HISS predicts that Cu2ZnGeTe4 (space group I-42m) (uniaxially strained by +0.75% along [100]) has a calculated energy gap of 0.8 eV. M06-SX predicts that In5P2As3 (space group C2) has a calculated energy gap of 0.8 eV. As measured, In5P2As3 (alloy, F-43m) has a band gap of 0.79 eV (film, 77 K, photoluminescence). r2SCAN meta-GGA predicts that ZrTiCSe (space group P-6m2) has a calculated energy gap of 0.0 eV. HSE06 hybrid DFT predicts that HfO2 (hafnium oxide) (space group Pa-3) (in the RuO2 lattice) has a calculated energy gap of 5.7 eV. When unstrained HfO2 (phase not stated) is measured, the band gap is 5.6 eV. HISS predicts that Mg2AgAlSe4 (space group I-42m) (+2.4% (001) biaxial strain) has a calculated energy gap of 3.2 eV. HSE06 hybrid DFT predicts that TiMg (space group P4/nmm) has a calculated energy gap of 0.0 eV. r2SCAN meta-GGA gives RbAcTe2 (space group P6_3/mmc) (in the CsAcTe2 lattice) a calculated energy gap of 2.3 eV. evGW0@r²SCAN gives Rb2Li2HfSe4 (space group C222) a calculated energy gap of 4.6 eV. HLE16 gives MgCdHgSe3 (space group Cm) a calculated energy gap of 1.7 eV. optB86b-vdW gives MnCo3Ga4 (space group P4/mmm) (+3% uniaxial strain along [001]) a calculated energy gap of 0.0 eV. HSE06 hybrid DFT predicts that Mg3Te2S (space group Cc) has a calculated energy gap of 3.2 eV. HSE06 hybrid DFT gives AsSb3Se4Te2 (space group R3m) a calculated energy gap of 0.6 eV. HSE06 hybrid DFT gives NbPt2Ag (space group P4/mmm) a calculated energy gap of 0.0 eV. DFT (PBEsol) predicts that ZrTa2Rh9 (space group P-3m1) (uniaxially strained by +2% along [11-20]) has a calculated energy gap of 0.0 eV. RS-DDH predicts that TiO2(B) (space group C2/m) has a calculated energy gap of 4.6 eV. When it is measured, the band gap is 3.0 eV (TiO2 (B), n-type). HSE06 hybrid DFT gives Sc2In2AlN5 (space group R-3m) (at 1.5 GPa) a calculated energy gap of 2.6 eV.